First-principles data

Compound; Symmetry; Functional; Volume per atom [Å³ per atom]; experimental value
zinc-blende GaP; F-43m; MACE-MPA-0 (machine-learned potential); 20.9; volume 20.24 Å³/atom (diffraction)
Pb2GeSi9C12; P3m1; PBEsol; 11.6; -